Computed values

At the r²SCAN level, the (11-23) surface of potassium zinc antimonide (KZnSb) (P-6m2) shows a surface energy of 0.4 J/m2. According to r2SCANh, strontium tin oxide (Sr4Sn3O10) (Cmce) has a computed band gap of 4.4 eV. According to a photovoltaic cell's simulation (drift-diffusion, with HSE06's gap and AMSET on r2SCAN's bands), beryllium cadmium tin phosphide (BeCdSn2P4) (I-4) has a cell efficiency under the laser at 520 nm of 40.6 %, a fill factor under the laser at 520 nm of 85 %, a short-circuit current per watt under the laser at 520 nm of 418 mA/W and an open-circuit voltage under the laser at 520 nm of 1.15 V. According to r2SCAN+rVV10, VCuP2S6 (P1) has a volume of 19 Å³/atom. At the r²SCAN level, the (01-13) surface of Sc-Zn-Ga compound Sc3ZnGa2 (P-3m1) shows a surface energy of 1.4 J/m2. At the r²SCAN level, the Y-Cd-In compound YCdIn (P-3m1) shows a net moment of 0.0 μB/atom. According to r²SCAN, cubic lead zirconate has a volume of 14 Å³/atom. As measured, PbZrO3 (Pbam) has a volume of 14.25 Å³/atom (300 K, diffraction). At the the RPA on a reaction (on r2SCAN's orbitals) level, magnesium chromium fluoride (MgCrF6) (R-3) shows a mean voltage with Li down to 1.5 V by the RPA of 3.24 V. According to r2SCAN+U, magnesium nickel fluoride (MgNi2F6) (P4_2/mnm) has a computed least direct gap of 5.21 eV. At the HSE06 fit to orders level, MgMnO3 (R-3) (transition: Curie) shows a Curie-Weiss temperature by the fit to orders in HSE06 of 5 K. Experimentally, it has a Curie-Weiss temperature of -36 K (ilmenite, dc susceptibility). According to r²SCAN, the (013) surface of Y-Fe-Co compound Y2FeCo2 (Immm) has a work function of 3.5 eV. At the PBEsol+DMFT at 600 K with a fixed double counting level, the Ca-Mn-Al compound CaMn4Al8 (I4/mmm) shows a magnetic ions' share of the states at the poorer edge of the gap by DMFT, taken as 0 if there is no gap or a wide band sets it of 0.00 % and a mean lasting moment of the Mn atoms by DMFT of 2.21 μB. At the AFQMC on cohesion (against r2SCAN) level, Ga2ZnSiP4 (I-42m) shows a correction by AFQMC to the cohesive energy of 0.09 eV per atom. At the r²SCAN level, Fe3Pt (Fm-3m) shows a bulk modulus of 199 GPa. At the r²SCAN level, iridium zinc silicide (Ir3Zn2Si) (P-3m1) shows an energy of formation of -0.4 eV/atom. At the r²SCAN level, barium hexafluoroplatinate (BaPtF6) (R-3) shows a bulk modulus of 45 GPa. At the r2SCAN+rVV10 level, arsenic pentasulfide (As2S5) (Fdd2) shows a bulk modulus of 11 GPa. According to r²SCAN, GaSiO3 (P-31m) has a density of 4.22 g/cm³, an energy above competing phases of 234 meV/atom and a cohesive energy of 5.49 eV/atom. At the r²SCAN level, rhodium germanide (Rh2Ge3) (R-3c) shows a density of 7.94 g/cm³, an energy above competing phases of 162 meV/atom, a cohesive energy of 4.79 eV/atom and a states at Fermi level of 0.63 per eV per atom. At the r2SCAN+DMFT at 600 K with a fixed double counting, paramagnetic level, Mn9Fe4Ga11 (Cmmm) shows a paramagnet's gap by DMFT of 0.0 eV, a largest instantaneous local moment along one axis by DMFT of 3.81 μB and a lasting local moment by DMFT of 3.69 μB. According to the RPA on formation and cohesion (on r2SCAN's orbitals), yttrium zirconium nitride (Y2ZrN3) (C2/m) (remark: from hcp Zr) has a formation energy by the RPA of -1.91 eV per atom. At the r²SCAN level, VCsOF3 (Pbam) shows a largest atomic moment of 0.72 μB, a magnetisation of 0.00 T and a lead of parallel spins over the best other order of -10 meV per magnetic atom. At the r2SCAN+D4 level, CH4O2N2 (P2_12_12_1) shows a density of 1.75 g/cm³ and an energy above competing phases of 136 meV/atom. According to HSE06, Ca2ZnO3 (Cmc21) has a computed least direct gap of 4.20 eV.